Relaxed structures from a DFT study of Bi on As's site in As2Se3 (P21/c)

They can include metastable forms and reference structures, such as a clean host or a free molecule. Learned potentials proposed many of the starting structures, and made any amorphous part.

A periodic cell (As23BiSe36), relaxed in r2SCAN+rVV10:
60
Lattice="0 9.9959 0 0.1042 0 12.0943 12.9675 0 0.0064" pbc="T T T"
As 3.797 6.747 0.145
As 12.44 6.741 0.129
As 8.129 6.757 0.147
Se 0.112 8.795 1.17
Se 4.451 8.813 1.166
Se 8.792 8.821 1.162
Se 6.22 2.025 1.477
Se 10.526 2.043 1.47
Se 2.004 2.054 1.476
Se 2.281 5.909 1.859
Se 6.615 5.928 1.871
Se 10.924 5.911 1.852
As 1.691 8.041 2.841
As 10.345 8.036 2.845
As 6.015 8.054 2.848
As 0.513 2.95 3.201
As 4.798 3.045 3.186
As 9.095 3.088 3.153
Se 0.054 0.776 4.112
Se 4.237 0.924 4.196
Se 8.512 0.95 4.16
Se 8.899 7.028 4.549
Se 0.3 7.022 4.573
Se 4.614 7.041 4.575
Se 10.648 3.884 4.801
Se 2.043 3.796 4.881
Se 6.364 3.838 4.862
As 2.713 1.751 5.919
As 7.001 1.786 5.903
Bi 11.232 1.573 6.017
As 1.709 8.243 6.169
As 6.019 8.246 6.188
As 10.324 8.16 6.173
Se 11.025 6.127 7.23
Se 2.364 6.19 7.217
Se 6.674 6.187 7.225
Se 4.126 2.982 7.515
Se 8.441 2.985 7.498
Se 12.889 3.051 7.657
Se 8.851 9.05 7.903
Se 0.196 9.081 7.895
Se 4.507 9.083 7.907
As 8.232 6.939 8.915
As 3.919 6.961 8.903
As 12.57 6.957 8.898
As 2.719 1.984 9.242
As 7.039 1.961 9.239
As 11.466 2.037 9.324
Se 6.471 4.089 10.226
Se 2.202 4.113 10.256
Se 10.791 4.136 10.304
Se 2.504 7.963 10.624
Se 6.829 7.965 10.626
Se 11.16 7.977 10.612
Se 4.303 1.194 10.905
Se 8.606 1.2 10.911
Se 12.99 1.229 11.01
As 4.944 3.249 11.943
As 0.704 3.292 11.998
As 9.234 3.256 11.961

A periodic cell (As23BiSe36, charge +2), relaxed in r2SCAN+rVV10 with forces of up to 0.11 eV/Å left:
60
Lattice="0 9.9959 0 0.1042 0 12.0943 12.9675 0 0.0064" pbc="T T T"
As 3.855 6.832 0.116
As 8.109 6.759 0.14
As 12.434 6.806 0.146
Se 8.761 8.793 1.204
Se 4.475 8.852 1.218
Se 0.085 8.836 1.266
Se 10.403 2.083 1.385
Se 2.113 2.089 1.512
Se 6.314 2.063 1.462
Se 2.344 5.945 1.843
Se 6.569 5.897 1.832
Se 10.898 5.87 1.804
As 10.301 7.939 2.862
As 1.696 8.03 2.877
As 6.023 8.002 2.878
As 0.891 3.464 3.046
As 9 2.984 3.095
As 4.885 3.094 3.177
Se 12.377 1.664 3.941
Se 4.343 0.943 4.161
Se 8.511 0.869 4.165
Se 8.909 6.809 4.547
Se 10.977 3.498 4.627
Se 0.306 6.985 4.582
Se 4.596 6.999 4.583
Se 6.424 3.837 4.893
Se 2.264 3.889 4.936
As 2.778 1.732 5.855
As 6.977 1.731 5.871
As 10.286 8.036 6.133
As 1.681 8.205 6.189
As 6.013 8.198 6.18
Bi 10.912 1.45 6.556
Se 10.988 6.043 7.226
Se 2.318 6.192 7.295
Se 6.624 6.158 7.27
Se 4.149 2.902 7.505
Se 8.497 2.949 7.466
Se 12.8 2.984 7.739
Se 8.814 8.988 7.844
Se 0.114 9.052 7.887
Se 4.5 9.089 7.876
As 8.201 6.919 8.938
As 12.525 6.928 8.908
As 3.91 6.999 8.926
As 7.015 1.877 9.229
As 2.796 1.882 9.254
As 11.474 1.998 9.511
Se 6.489 4.066 10.128
Se 2.246 4.037 10.21
Se 10.769 4.122 10.33
Se 2.517 8.03 10.641
Se 6.82 7.99 10.627
Se 11.132 7.992 10.619
Se 4.436 1.177 10.904
Se 8.566 1.17 10.906
Se 13.038 1.172 11.115
As 5.019 3.28 11.908
As 9.098 3.296 11.891
As 0.777 3.275 11.983

A periodic cell (As23BiSe36, charge -2), relaxed in r2SCAN+rVV10:
60
Lattice="0 9.9959 0 0.1042 0 12.0943 12.9675 0 0.0064" pbc="T T T"
As 7.985 6.737 0.081
As 3.745 6.79 0.131
As 12.363 6.771 0.081
Se 8.699 8.777 1.143
Se 0.04 8.792 1.181
Se 4.36 8.823 1.218
Se 2.06 1.974 1.508
Se 6.335 2.003 1.491
Se 10.595 2.004 1.463
Se 2.215 5.893 1.824
Se 10.858 5.855 1.78
Se 6.476 5.861 1.853
As 1.621 8.001 2.838
As 10.244 7.965 2.801
As 5.925 7.979 2.88
As 9.163 3.136 3.128
As 0.575 2.897 3.227
As 4.973 3.093 3.204
Se 0.042 0.74 4.119
Se 4.462 0.901 4.327
Se 8.658 0.921 4.257
Se 8.801 7.015 4.511
Se 0.25 6.963 4.583
Se 4.539 7.013 4.613
Se 10.741 3.9 4.732
Se 6.571 3.871 4.776
Se 2.138 3.729 4.885
As 2.854 1.703 5.949
As 7.132 1.726 5.935
Bi 11.161 1.547 6.021
As 10.181 8.272 6.109
As 1.658 8.225 6.151
As 6.018 8.291 6.17
Se 2.329 6.193 7.232
Se 10.84 6.181 7.223
Se 6.571 6.153 7.315
Se 4.218 3.018 7.525
Se 8.575 3.055 7.478
Se 12.905 3.053 7.611
Se 8.642 9.205 7.642
Se 0.113 9.069 7.846
Se 4.488 9.108 7.882
As 12.429 6.943 8.839
As 8.141 6.851 8.927
As 3.906 6.981 8.9
As 7.168 2.079 9.221
As 2.837 2.013 9.269
As 11.54 2.039 9.303
Se 2.285 4.116 10.313
Se 10.906 4.12 10.317
Se 6.594 4.186 10.26
Se 2.459 8.003 10.604
Se 6.75 7.981 10.594
Se 11.08 8.008 10.577
Se 0.127 1.185 10.942
Se 4.422 1.193 10.9
Se 8.699 1.207 10.862
As 0.776 3.211 12.019
As 5.076 3.229 11.988
As 9.34 3.233 11.971

A periodic cell (As23BiSe36), relaxed in r2SCAN+rVV10:
60
Lattice="0 9.9959 0 0.1042 0 12.0943 12.9675 0 0.0064" pbc="T T T"
As 3.812 6.743 0.148
As 12.431 6.737 0.148
As 8.128 6.756 0.152
Se 0.138 8.777 1.195
Se 4.458 8.805 1.179
Se 8.786 8.815 1.182
Se 6.215 2.041 1.477
Se 10.518 2.043 1.472
Se 2.042 2.081 1.465
Se 2.296 5.89 1.861
Se 6.613 5.916 1.87
Se 10.905 5.907 1.861
As 1.702 8.007 2.866
As 6.022 8.038 2.86
As 10.349 8.033 2.858
As 9.111 3.038 3.195
As 0.591 3.07 3.151
As 4.818 3.05 3.21
Se 12.957 0.934 4.11
Se 4.251 0.923 4.2
Se 8.544 0.913 4.192
Se 0.296 7.004 4.591
Se 4.621 7.016 4.583
Se 8.939 7.033 4.587
Se 10.713 3.822 4.826
Se 2.117 3.841 4.855
Se 6.395 3.812 4.893
As 11.448 1.779 5.826
As 7.042 1.747 5.91
As 2.72 1.775 5.906
As 1.714 8.215 6.181
As 6.015 8.243 6.188
As 10.357 8.233 6.185
Se 2.364 6.172 7.244
Se 6.705 6.201 7.236
Se 10.999 6.179 7.236
Se 12.831 2.975 7.415
Se 4.133 2.977 7.514
Se 8.449 2.976 7.534
Se 0.213 9.064 7.916
Se 4.504 9.081 7.906
Se 8.832 9.098 7.891
As 12.557 6.95 8.916
As 3.93 6.959 8.914
As 8.259 6.979 8.921
Bi 11.193 1.693 9.196
As 2.719 1.957 9.229
As 6.983 1.996 9.239
Se 2.15 4.083 10.21
Se 6.435 4.117 10.239
Se 10.713 4.112 10.308
Se 2.515 7.959 10.633
Se 6.834 7.98 10.634
Se 11.154 7.987 10.629
Se 4.297 1.195 10.912
Se 0.113 1.102 11.025
Se 8.506 1.22 10.976
As 0.662 3.216 11.948
As 4.916 3.256 11.96
As 9.203 3.299 12.001

A periodic cell (As23BiSe36, charge +2), relaxed in r2SCAN+rVV10 with forces of up to 0.11 eV/Å left:
60
Lattice="0 9.9959 0 0.1042 0 12.0943 12.9675 0 0.0064" pbc="T T T"
As 0.916 3.709 0.075
As 12.467 6.841 0.089
As 3.839 6.876 0.097
As 8.135 6.715 0.156
Se 0.062 8.925 1.098
Se 8.783 8.766 1.19
Se 4.534 8.885 1.187
Se 6.258 2.085 1.544
Se 2.138 2.164 1.466
Se 10.404 1.975 1.606
Se 6.576 5.883 1.843
Se 11.008 5.912 1.8
Se 2.304 6.057 1.816
As 10.37 7.991 2.836
As 1.661 8.187 2.776
As 6.035 8.003 2.864
As 0.607 3.074 3.183
As 8.968 3.036 3.269
As 4.877 3.11 3.299
Se 0.07 0.89 4.001
Se 8.414 0.857 4.175
Se 4.283 0.967 4.249
Se 8.988 6.895 4.534
Se 0.327 7.075 4.506
Se 4.573 7.001 4.554
Se 10.674 3.724 4.834
Se 2.068 3.853 4.92
Se 6.448 3.793 5.021
As 11.391 1.608 5.645
As 7.011 1.646 5.95
As 2.705 1.773 5.936
As 10.431 8.036 6.115
As 6.003 8.204 6.135
As 1.688 8.28 6.144
Se 11.055 6.03 7.246
Se 2.315 6.248 7.221
Se 6.662 6.177 7.244
Se 12.624 2.666 7.409
Se 8.579 2.831 7.612
Se 4.107 2.99 7.553
Se 8.801 8.99 7.739
Se 4.527 9.12 7.848
Se 0.143 9.064 7.933
Bi 10.759 1.214 8.837
As 8.242 6.919 8.908
As 12.583 6.915 8.902
As 3.906 7.04 8.882
As 6.919 1.95 9.29
As 2.761 2.052 9.34
Se 6.561 4.125 10.239
Se 2.343 4.255 10.242
Se 11.031 3.62 10.46
Se 6.855 7.936 10.613
Se 11.101 7.95 10.565
Se 2.535 8.099 10.599
Se 8.457 1.06 10.973
Se 4.406 1.266 10.954
Se 12.566 1.957 11.173
As 5.02 3.348 11.996
As 9.154 3.095 12.087

A periodic cell (As23BiSe36, charge -2), relaxed in r2SCAN+rVV10 with forces of up to 0.12 eV/Å left:
60
Lattice="0 9.9959 0 0.1042 0 12.0943 12.9675 0 0.0064" pbc="T T T"
As 7.937 6.779 0.101
As 12.339 6.793 0.141
As 3.719 6.77 0.154
Se 0.026 8.803 1.25
Se 8.629 8.818 1.188
Se 4.318 8.799 1.258
Se 2.116 2.011 1.488
Se 6.372 2.026 1.486
Se 10.611 2.03 1.466
Se 2.166 5.88 1.834
Se 10.8 5.904 1.821
Se 6.443 5.825 1.863
As 10.195 8.014 2.828
As 5.871 7.929 2.908
As 1.598 7.969 2.89
As 0.73 3.033 3.195
As 5.035 3.147 3.197
As 9.161 3.064 3.17
Se 0.038 0.919 4.122
Se 8.654 0.911 4.211
Se 4.621 0.836 4.431
Se 0.215 6.95 4.629
Se 4.482 6.953 4.633
Se 8.809 7.019 4.567
Se 10.788 3.836 4.79
Se 6.615 3.877 4.781
Se 2.317 3.734 4.852
As 11.483 1.791 5.814
As 2.944 1.654 5.935
As 7.162 1.694 5.937
As 10.16 8.348 6.146
As 1.665 8.176 6.183
As 5.906 8.302 6.167
Se 10.799 6.268 7.234
Se 2.288 6.145 7.29
Se 12.896 2.991 7.367
Se 6.508 6.139 7.352
Se 4.256 2.991 7.535
Se 8.618 3.062 7.502
Se 8.542 9.211 7.681
Se 0.142 9.052 7.891
Se 4.391 9.082 7.879
As 3.89 6.927 8.937
As 8.062 6.906 8.936
As 12.405 6.957 8.878
Bi 11.238 1.708 9.141
As 7.143 2.127 9.191
As 2.855 1.985 9.261
Se 2.227 4.088 10.254
Se 10.858 4.125 10.325
Se 6.592 4.221 10.251
Se 2.446 7.982 10.637
Se 6.682 8.016 10.621
Se 11.045 8.014 10.614
Se 4.441 1.217 10.916
Se 8.657 1.252 10.895
Se 0.194 1.065 10.966
As 0.736 3.138 11.959
As 5.105 3.258 12.01
As 9.326 3.3 11.998

A periodic cell (As23BiSe36, charge +1, atomic moments summing to 0.6 μB), relaxed in r2SCAN+rVV10 with forces of up to 0.12 eV/Å left:
60
Lattice="0 9.9959 0 0.1042 0 12.0943 12.9675 0 0.0064" pbc="T T T"
As 0.9 3.7 0.081
As 12.493 6.819 0.134
As 3.791 6.852 0.131
As 8.127 6.691 0.175
Se 0.047 8.953 1.085
Se 8.787 8.762 1.175
Se 4.524 8.877 1.171
Se 2.119 2.114 1.442
Se 6.267 2.063 1.512
Se 10.441 1.976 1.575
Se 6.569 5.893 1.879
Se 11.022 5.917 1.853
Se 2.248 6.111 1.864
As 10.362 8.009 2.849
As 1.65 8.28 2.788
As 6.025 8.03 2.863
As 0.615 3.03 3.157
As 4.853 3.076 3.244
As 9.009 3.021 3.254
Se 0.083 0.866 4.02
Se 8.455 0.871 4.223
Se 4.275 0.952 4.236
Se 0.324 7.13 4.52
Se 8.97 6.923 4.551
Se 4.555 7.052 4.555
Se 10.694 3.744 4.823
Se 6.412 3.81 4.946
Se 2.099 3.853 4.87
As 11.416 1.648 5.7
As 2.703 1.786 5.922
As 6.999 1.717 5.956
As 10.388 8.06 6.164
As 6.005 8.216 6.159
As 1.689 8.3 6.161
Se 11.068 6.031 7.237
Se 6.584 6.146 7.229
Se 2.327 6.256 7.21
Se 12.722 2.69 7.415
Se 4.097 3.003 7.546
Se 8.478 2.928 7.577
Se 8.79 8.921 7.83
Se 4.528 9.13 7.877
Se 0.171 9.041 7.998
Bi 10.929 1.105 8.786
As 8.187 6.818 8.9
As 12.572 6.873 8.931
As 3.903 7.04 8.896
As 2.738 2.046 9.324
As 6.944 1.991 9.254
Se 6.525 4.127 10.259
Se 2.332 4.247 10.256
Se 11.084 3.663 10.432
Se 6.852 7.891 10.624
Se 11.093 7.876 10.594
Se 2.516 8.085 10.611
Se 8.527 1.094 10.905
Se 4.367 1.256 10.94
Se 12.561 1.923 11.076
As 9.223 3.113 12.03
As 4.994 3.318 12

A periodic cell (As23BiSe36, charge +2), relaxed in r2SCAN+rVV10 with forces of up to 0.13 eV/Å left:
60
Lattice="0 9.9959 0 0.1042 0 12.0943 12.9675 0 0.0064" pbc="T T T"
As 3.752 6.787 0.1
As 8.105 6.762 0.117
As 12.43 6.772 0.079
Se 0.052 8.818 1.135
Se 8.776 8.812 1.145
Se 4.406 8.825 1.153
Se 1.885 2.004 1.448
Se 6.297 2.044 1.463
Se 10.623 2.038 1.481
Se 2.216 5.916 1.786
Se 6.573 5.941 1.83
Se 10.921 5.895 1.805
As 1.662 8.04 2.785
As 10.323 7.998 2.814
As 5.979 8.061 2.817
As 4.828 3.055 3.144
As 9.294 3.181 3.19
As 0.459 2.983 3.251
Se 12.978 0.767 4.117
Se 4.27 0.924 4.141
Se 8.681 0.976 4.192
Se 0.288 7.028 4.538
Se 8.883 6.952 4.507
Se 4.582 7.053 4.538
Se 2.085 3.809 4.849
Se 6.41 3.858 4.8
Se 10.81 3.853 4.926
Bi 10.971 1.292 5.876
As 2.773 1.769 5.879
As 6.985 1.817 5.873
As 10.281 8.084 6.131
As 6.019 8.23 6.135
As 1.678 8.316 6.087
Se 6.606 6.176 7.207
Se 2.389 6.296 7.16
Se 11.063 6.132 7.256
Se 8.451 2.982 7.441
Se 4.222 2.943 7.49
Se 8.814 9.006 7.846
Se 0.141 9.185 7.789
Se 4.555 9.136 7.877
Se 0.471 3.731 8.25
As 8.184 6.916 8.886
As 3.914 7.04 8.881
As 12.585 7.089 8.883
As 2.938 1.757 9.185
As 7.174 1.885 9.227
As 11.616 2.36 9.211
Se 2.014 3.914 10.061
Se 6.628 4.035 10.194
Se 10.774 4.274 10.382
Se 2.489 8.048 10.586
Se 6.815 7.97 10.597
Se 11.113 8.004 10.583
Se 8.897 1.171 10.772
Se 12.841 1.133 10.859
Se 4.425 1.181 10.943
As 5.096 3.278 11.907
As 9.261 3.22 11.96
As 0.464 3.095 12.054

A periodic cell (As23BiSe36, charge -2), relaxed in r2SCAN+rVV10 with forces of up to 0.13 eV/Å left:
60
Lattice="0 9.9959 0 0.1042 0 12.0943 12.9675 0 0.0064" pbc="T T T"
As 8.027 6.732 0.149
As 12.276 6.71 0.09
As 3.697 6.777 0.13
Se 4.348 8.808 1.208
Se 8.66 8.77 1.223
Se 12.939 8.756 1.171
Se 6.322 1.946 1.497
Se 2.039 2 1.481
Se 10.679 1.969 1.493
Se 10.783 5.805 1.838
Se 2.18 5.88 1.825
Se 6.476 5.879 1.85
As 1.552 7.995 2.818
As 10.198 7.908 2.891
As 5.92 7.99 2.871
As 0.519 2.967 3.189
As 4.939 2.978 3.226
As 9.312 3.111 3.162
Se 0.088 0.767 4.092
Se 4.293 0.881 4.233
Se 8.79 0.793 4.396
Se 8.765 6.949 4.595
Se 0.179 6.99 4.566
Se 4.523 6.987 4.607
Se 10.867 3.922 4.707
Se 2.105 3.795 4.841
Se 6.538 3.728 4.864
As 2.746 1.763 5.922
Bi 11.273 1.492 6.048
As 7.179 1.66 5.955
As 5.979 8.194 6.183
As 10.225 8.207 6.161
As 1.511 8.325 6.159
Se 2.21 6.254 7.218
Se 6.592 6.143 7.273
Se 10.762 6.035 7.354
Se 4.194 2.987 7.493
Se 8.549 2.977 7.522
Se 13.018 3.09 7.602
Se 12.849 9.089 7.745
Se 8.726 9.027 7.862
Se 4.462 9.073 7.89
As 12.347 6.751 8.919
As 8.191 6.873 8.939
As 3.786 6.976 8.877
As 2.798 1.986 9.231
As 7.178 1.964 9.287
As 11.588 2.149 9.263
Se 2.326 4.093 10.303
Se 6.567 4.072 10.289
Se 10.924 4.216 10.315
Se 11.017 7.933 10.601
Se 2.394 7.99 10.612
Se 6.753 7.953 10.634
Se 4.399 1.143 10.878
Se 0.117 1.212 10.912
Se 8.76 1.18 10.907
As 0.772 3.233 11.996
As 5.03 3.166 11.977
As 9.42 3.208 12.037

A periodic cell (As23BiSe36, charge -2), relaxed in r2SCAN+rVV10 with forces of up to 0.11 eV/Å left:
60
Lattice="0 9.9959 0 0.1042 0 12.0943 12.9675 0 0.0064" pbc="T T T"
As 3.671 6.738 0.125
As 8.049 6.804 0.118
As 12.41 6.79 0.151
Se 4.354 8.794 1.18
Se 8.73 8.832 1.193
Se 0.04 8.812 1.257
Se 2.108 2.003 1.524
Se 6.295 2.01 1.5
Se 10.62 2.007 1.495
Se 6.547 5.888 1.823
Se 10.86 5.905 1.835
Se 2.174 5.853 1.886
As 5.917 7.999 2.828
As 1.618 7.97 2.912
As 10.285 8.011 2.86
As 9.191 3.048 3.188
As 4.862 3.115 3.183
As 0.69 2.996 3.253
Se 0.254 0.763 4.226
Se 8.585 0.933 4.23
Se 4.433 0.909 4.338
Se 0.245 6.979 4.642
Se 4.532 7.023 4.563
Se 8.844 7.015 4.579
Se 2.265 3.833 4.833
Se 10.764 3.83 4.813
Se 6.467 3.876 4.813
As 7.028 1.803 5.928
Bi 11.344 1.505 6.039
As 2.883 1.694 5.985
As 5.866 8.384 6.15
As 10.267 8.183 6.18
As 1.744 8.261 6.185
Se 2.291 6.145 7.342
Se 10.975 6.169 7.257
Se 6.493 6.25 7.255
Se 8.521 3.023 7.492
Se 4.272 3.055 7.527
Se 12.924 3.081 7.664
Se 4.268 9.227 7.665
Se 0.204 9.101 7.901
Se 8.768 9.078 7.868
As 8.098 6.947 8.87
As 12.557 6.978 8.916
As 3.852 6.854 8.967
As 7.13 1.997 9.226
As 2.857 2.107 9.251
As 11.549 2.047 9.353
Se 6.59 4.11 10.256
Se 2.327 4.206 10.328
Se 10.88 4.128 10.354
Se 2.433 7.975 10.63
Se 6.754 8.012 10.607
Se 11.131 8.017 10.624
Se 4.411 1.224 10.889
Se 8.704 1.174 10.876
Se 0.127 1.209 10.982
As 5.059 3.248 11.984
As 9.316 3.204 11.982
As 0.826 3.236 12.057

A periodic cell (As47BiSe72, charge -2), relaxed in r2SCAN+rVV10:
120
Lattice="0.1042 9.9959 12.0943 -0.1042 9.9959 -12.0943 -12.9675 9.9959 -0.0064" pbc="T T T"
Se -2.448 12.042 -10.675
Se -6.499 15.92 -10.205
As -11.411 18.012 -9.257
As -3.872 13.178 -8.999
Se -13.026 20.779 -8.004
Se -4.325 10.899 -7.834
Se -12.795 16.986 -7.517
Se -8.492 17.06 -7.497
Se -2.298 13.932 -7.415
Se -6.481 13.804 -7.289
As -5.872 11.687 -6.171
As -10.373 21.786 -6.173
Bi -1.905 11.564 -6.082
As -2.861 8.292 -5.975
As -11.439 18.287 -5.937
As -7.084 18.291 -5.922
Se -10.781 16.243 -4.86
Se -6.424 16.231 -4.885
Se -2.065 16.192 -4.901
Se -2.215 6.184 -4.788
Se -8.815 12.995 -4.598
Se -4.505 13.038 -4.596
Se -8.939 23.01 -4.594
Se -0.197 13.131 -4.459
Se -4.376 9.166 -4.39
Se -12.98 19.123 -4.252
Se -8.586 19.126 -4.188
Se -4.214 19.112 -4.203
As -0.619 6.97 -3.221
As -9.189 17.005 -3.21
As -4.832 16.993 -3.228
As -0.484 16.963 -3.238
As -4.82 6.859 -3.148
As -10.231 11.988 -2.876
As -5.9 11.988 -2.861
As -5.987 22.02 -2.851
As -1.565 12.104 -2.788
As -10.34 22.029 -2.844
Se -2.209 4.092 -1.914
Se -10.846 14.102 -1.888
Se -6.515 14.093 -1.844
Se -10.838 24.143 -1.786
Se -2.231 14.168 -1.729
Se -6.253 7.965 -1.465
Se -1.961 8.02 -1.464
Se -10.574 18.003 -1.467
Se -6.227 18.002 -1.494
Se -1.884 17.992 -1.514
Se -12.971 11.201 -1.228
Se -8.653 11.194 -1.218
Se -4.351 11.196 -1.189
Se -8.734 21.196 -1.218
Se -4.392 21.214 -1.224
Se -0.027 11.232 -1.128
As -3.714 3.265 -0.159
As -12.367 13.256 -0.158
As -8.058 13.24 -0.137
As -3.762 13.235 -0.076
As -8.061 23.22 -0.117
As -12.325 23.255 -0.066
As -4.889 6.751 0.121
As -0.534 6.798 0.091
As -0.509 16.742 0.088
As -9.156 16.761 0.102
As -4.825 16.758 0.087
As -9.146 26.77 0.114
Se -8.574 8.826 1.207
Se -4.217 8.797 1.192
Se -12.795 18.811 1.192
Se -8.503 18.789 1.193
Se -4.18 18.794 1.162
Se -12.899 28.779 1.18
Se -10.964 12.038 1.424
Se -6.63 21.997 1.435
Se -6.697 12.013 1.493
Se -2.35 12.002 1.501
Se -10.92 21.996 1.497
Se -2.01 5.9 1.825
Se -10.658 15.869 1.811
Se -6.34 15.869 1.787
Se -2.038 15.867 1.795
Se -10.685 25.904 1.823
As -2.623 8.017 2.826
As -11.219 17.982 2.832
As -6.915 17.965 2.848
As -2.641 17.963 2.843
As -6.978 8.051 2.855
As -12.471 12.95 3.169
As -8.114 13.035 3.212
As -3.739 13.024 3.228
As -12.325 23.003 3.217
As -7.977 23.032 3.197
Se -8.741 10.924 4.202
Se -4.347 10.905 4.207
Se 0.023 10.888 4.191
Se -8.541 20.886 4.225
Se -4.082 16.939 4.521
Se -4.052 7.095 4.577
Se -8.293 16.95 4.571
Se -12.631 16.991 4.567
Se -10.904 13.816 4.827
Se -6.524 13.795 4.871
Se -2.139 13.788 4.876
Se -10.744 23.769 4.874
As -5.868 11.742 5.924
As -1.487 11.729 5.917
As -10.082 21.712 5.917
As -11.204 18.214 6.144
As -2.613 8.265 6.158
As -6.827 18.214 6.156
Se -10.568 16.177 7.231
Se -6.282 16.13 7.315
Se -0.078 12.949 7.495
Se -4.452 12.96 7.494
Se -12.717 19.077 7.864
Se -8.379 19.085 7.851
As -8.969 16.974 8.88
As -1.497 11.963 9.226
Se -6.451 14.143 10.25
Se -10.418 18 10.589

A periodic cell (As47BiSe72), relaxed in r2SCAN+rVV10:
120
Lattice="0.1042 9.9959 12.0943 -0.1042 9.9959 -12.0943 -12.9675 9.9959 -0.0064" pbc="T T T"
Se -2.523 12.012 -10.645
Se -6.444 15.899 -10.237
As -11.365 18.008 -9.267
As -3.94 13.055 -8.942
Se -13.016 20.756 -8.02
Se -4.511 10.918 -7.921
Se -12.751 16.991 -7.524
Se -8.437 17.014 -7.523
Se -2.384 13.85 -7.302
Se -6.668 13.807 -7.235
As -6.03 11.759 -6.185
As -10.344 21.732 -6.181
Bi -1.819 11.534 -6.082
As -2.744 8.161 -5.927
As -11.353 18.229 -5.934
As -7.046 18.243 -5.917
Se -2.051 6.147 -4.852
Se -10.716 16.181 -4.87
Se -6.391 16.192 -4.872
Se -2.072 16.162 -4.891
Se -8.924 12.965 -4.579
Se -4.605 12.975 -4.592
Se -8.952 22.967 -4.577
Se -0.222 13.062 -4.449
Se -4.234 9.047 -4.204
Se -12.869 19.091 -4.208
Se -8.56 19.084 -4.194
Se -4.226 19.077 -4.194
As -4.837 6.939 -3.19
As -0.49 6.979 -3.193
As -0.503 16.942 -3.218
As -9.141 16.963 -3.202
As -4.812 16.958 -3.201
As -10.333 11.956 -2.855
As -6.039 21.955 -2.856
As -6.007 11.954 -2.844
As -1.622 12.035 -2.771
As -10.357 21.969 -2.842
Se -2.288 4.083 -1.863
Se -10.918 14.084 -1.88
Se -6.591 14.076 -1.857
Se -2.279 14.122 -1.772
Se -10.874 24.092 -1.808
Se -6.229 7.967 -1.471
Se -1.9 7.989 -1.474
Se -10.547 17.966 -1.472
Se -6.22 17.964 -1.473
Se -1.897 17.958 -1.484
Se -0.115 1.191 -1.176
Se -8.752 11.183 -1.192
Se -4.44 11.186 -1.177
Se -8.772 21.177 -1.181
Se -4.463 21.175 -1.19
Se -0.089 11.202 -1.102
As -3.808 3.236 -0.151
As -12.42 13.244 -0.146
As -8.116 13.236 -0.137
As -3.814 13.233 -0.099
As -12.381 23.246 -0.085
As -8.115 23.225 -0.138
As -4.829 6.746 0.135
As -0.514 6.749 0.13
As -9.154 16.729 0.125
As -4.825 16.737 0.127
As -0.508 16.716 0.112
As -9.152 26.732 0.124
Se -8.511 8.798 1.169
Se -4.178 8.804 1.169
Se -12.81 18.786 1.178
Se -8.499 18.779 1.174
Se -4.163 18.787 1.173
Se -12.848 28.764 1.161
Se -11.001 12.027 1.426
Se -6.733 12.006 1.474
Se -2.409 12.005 1.487
Se -11 21.993 1.508
Se -6.73 21.995 1.472
Se -10.666 15.889 1.847
Se -6.34 15.894 1.848
Se -2.019 15.868 1.84
Se -10.664 25.879 1.842
Se -2.023 5.911 1.851
As -6.934 8.027 2.838
As -2.608 8.034 2.846
As -6.926 18.012 2.847
As -2.596 17.988 2.837
As -11.245 18.004 2.852
As -12.461 12.938 3.178
As -8.144 13.013 3.204
As -3.811 13.014 3.212
As -12.435 23.001 3.21
As -8.139 23.013 3.19
Se -8.715 10.888 4.195
Se -4.399 10.898 4.205
Se -0.062 10.887 4.207
Se -8.704 20.895 4.201
Se -4.032 7.049 4.568
Se -12.658 16.996 4.572
Se -8.334 16.997 4.57
Se -4.021 16.961 4.554
Se -10.914 13.769 4.858
Se -6.561 13.787 4.869
Se -2.227 13.786 4.875
Se -10.875 23.784 4.887
As -5.918 11.737 5.923
As -1.581 11.733 5.922
As -10.222 21.73 5.925
As -2.613 8.236 6.175
As -11.261 18.225 6.17
As -6.94 18.223 6.174
Se -10.607 16.17 7.213
Se -6.295 16.167 7.222
Se -4.515 12.965 7.519
Se -0.183 12.958 7.524
Se -12.771 19.067 7.892
Se -8.448 19.072 7.895
As -9.042 16.952 8.888
As -1.59 11.954 9.253
Se -6.5 14.085 10.234
Se -10.447 17.961 10.616
